We ran r2SCAN on SrCaLa2 [R3m] and found that its net magnetization is 0.06 μ_B/atom.

We ran r2SCAN on Fe3AlGe [R-3m] and found that its net magnetization is 0.00 μ_B/atom.

When La2RuN3 [Immm] is calculated with r2SCAN, the net magnetization is 0.00 μ_B/atom.

We ran r2SCAN on La2CuSi3 [Imm2] and found that its net magnetization is 0.06 μ_B/atom.

When FeNi2P [Pnma] is calculated with r2SCAN, the net magnetization is 0.78 μ_B/atom.

When LaMnCuSi2 [I-4m2] is calculated with r2SCAN, the net magnetization is 0.78 μ_B/atom.

When MnRuPdSn [I-4m2] is calculated with r2SCAN, the net magnetization is 0.00 μ_B/atom.

We ran r²SCAN+rVV10 on RbCuMnTe2 [I-4m2] and found that its net magnetization is 0.00 μ_B/atom.

When CoTe [P4/nmm] is calculated with r²SCAN+rVV10, the net magnetization is 0.00 μ_B/atom.

We ran r²SCAN+U on gamma-sodium ferrite and found that its net magnetization is 0.00 μ_B/atom. Measurements on NaFeO2 (R-3m) find a saturation moment per atom of 1.25 μB (in a saturating field, pulsed-field magnetization to 25 T).

We ran r2SCAN on Ce3Pu2TaN6 [C2/m] and found that its net magnetization is 0.02 μ_B/atom.

When V(C4O4)(OH)·3H2O [P-1] is calculated with r²SCAN+U+rVV10, the net magnetization is 0.10 μ_B/atom.